First-principles data

KNa₃In₂Al₂ (space group P4̄m2, no. 115) was studied in PBEsol, where its average volume per atom equals 24.0 Å³/atom.
Within r2SCAN, Cd2SSe (space group P3m1) (at 0.5 GPa) is found to have an average volume per atom of 26.9 Å³/atom.
Within PBE+D3(BJ), ordered W₀.₅Mo₀.₅S₂ (space group Pm, no. 6) (biaxially strained by -2.4% in the (001) plane) is found to have an average volume per atom of 17.2 Å³/atom.
CrC (space group Fm-3m) was studied in MACE-MPA-0 (machine-learned potential), where its average volume per atom equals 8.1 Å³/atom.
Hf₂Rh (space group I4/mcm, no. 140) was studied in optB88-vdW, where its average volume per atom equals 19.5 Å³/atom.
cobalt aluminate spinel was studied in MACE-MPA-0 (machine-learned potential) (remark: not the ground state), where its average volume per atom equals 9.8 Å³/atom.
Within PET-OMat-S (machine-learned potential), CsAg₃O₂ (space group P3̄m1, no. 164) (biaxially strained by -1.6% in the (0001) plane) is found to have an average volume per atom of 26.9 Å³/atom.
Within PBEsol, MoNbSi₂ (space group R3̄m, no. 166) is found to have an average volume per atom of 15.9 Å³/atom.
WTaS₂Te₂ (space group Pm, no. 6) was studied in LDA, where its average volume per atom equals 21.8 Å³/atom.
NbSiCSn (space group Cm) (at 0.5 GPa) was studied in r2SCAN, where its average volume per atom equals 16.3 Å³/atom.
MgScSe₂I (space group I4̄m2, no. 119) was studied in PBE, where its average volume per atom equals 30.2 Å³/atom.
Within PBE, GeTaCSn (space group Pmm2, no. 25) is found to have an average volume per atom of 20.0 Å³/atom.
Within r2SCAN, LaAgO3 (space group Pm-3m) is found to have an average volume per atom of 13.4 Å³/atom.
19H-SiC (space group P3m1) (+1% biaxial strain in the (10-10) plane) was studied in PET-OMat-S+D3(BJ) (machine-learned potential), where its average volume per atom equals 10.4 Å³/atom. Measurements on unstrained SiC (P3m1) find a volume of 10.34 Å³/atom (diffraction).
GeHfO₄ (space group P6̄m2, no. 187) was studied in PW91, where its average volume per atom equals 26.0 Å³/atom. When GeHfO4 (I41/a) is measured, the volume is 10.34 Å³/atom (diffraction).
ordered Zr₀.₅Ti₀.₅Se₂ (space group P4̄m2, no. 115) was studied in MACE-MPA-0 (machine-learned potential), where its average volume per atom equals 22.7 Å³/atom. Measurements on Zr0.5Ti0.5Se2 (P2/m) find a volume of 23.13 Å³/atom (diffraction).
Within PBE+D3, AlInGa₂S₆ (space group R3, no. 146) (uniaxial [112̄0] strain of +3%) is found to have an average volume per atom of 19.4 Å³/atom.
ordered In₀.₅Ga₀.₅N (space group P3m1, no. 156) (uniaxial [11̄00] strain of -1.5%) was studied in GFN1-xTB (tight binding), where its average volume per atom equals 14.9 Å³/atom.
ZrS (zirconium monosulfide) (space group P4/nmm, no. 129) (biaxially strained by -1% in the (100) plane) was studied in PBEsol, where its average volume per atom equals 17.1 Å³/atom. Experimentally, unstrained ZrS (P4/nmm) has a volume of 19.88 Å³/atom (diffraction).
Within SevenNet-0 (machine-learned potential), CaZnO₂ (space group R3̄m, no. 166) (ordering with R3̄m symmetry, 38% of pairs unlike) is found to have an average volume per atom of 12.0 Å³/atom.
Within PBE, Ag5CuSn2 (space group Pmm2) (-1% biaxial strain in the (100) plane) is found to have an average volume per atom of 18.5 Å³/atom.
SnC₇ (space group Pmm2, no. 25) (at 2 GPa) was studied in LDA, where its average volume per atom equals 7.5 Å³/atom.
ordered AlP₀.₅As₀.₅ (space group P4̄m2, no. 115) (uniaxial [110] strain of +1%) was studied in PBE, where its average volume per atom equals 22.3 Å³/atom.
Li₇Mg (space group P6̄m2, no. 187) (biaxially strained by +2.4% in the (0001) plane) was studied in PBEsol (remark: doubtful: the k-mesh, or the interpolation on it, may be too coarse), where its average volume per atom equals 20.8 Å³/atom.